formula, space group, case, functional, remark, result, experiment
CdCa2PSb, Cmc21, -, PBEsol0, -, computed direct band gap 1.945 eV, -
MgGeAs2, I-42d, -, HSE06, -, computed direct band gap 1.526 eV; median photon energy of the optical transitions 4.426 eV, -
Zn2MgS3, P-3m1, -, PBEsol, -, computed direct band gap 0.395 eV, -
CSe2, P42/mnm, -, HSEsol, -, computed direct band gap 2.931 eV, -
Pb2Zn2KRb3, Pm, "(001) biaxial strain, ε = -1.5%", HSE06, -, computed direct band gap 0.752 eV, -
As2STe2, P2/m, -, r2SCAN+D4, -, computed direct band gap 0.389 eV, -
AsPTe3, C2/m, -, optB86b-vdW, doubtful: the gap is so narrow that the bands may be crossed or inverted, computed direct band gap 0.077 eV, -
YSr2O3F, P4/nmm, -, PBEsol, -, computed direct band gap 3.022 eV, -
Ge4SeTe3, Pmc21, "(001) biaxial strain, ε = +1.5%", evGW0@r2SCAN, -, computed direct band gap 0.630 eV, -
W2SSe2Te, P3m1, "(0001) biaxial strain, ε = +1.6%", r2SCAN+D3(BJ), -, computed direct band gap 0.656 eV, -
ZnAg2SiSeTe3, Cm, -, HSE06, -, computed direct band gap 0.976 eV, -
B-Ta2O5, -, "biaxially strained by +2% in the (100) plane, cell otherwise fixed", HSE06, -, computed direct band gap 4.699 eV; E_strain 9.325 meV atom⁻¹; mean in-plane stress (negative in compression) 6.431 GPa, "unstrained Ta2O5 (Amm2): band gap = 4.0 eV (powder, diffuse reflectance)"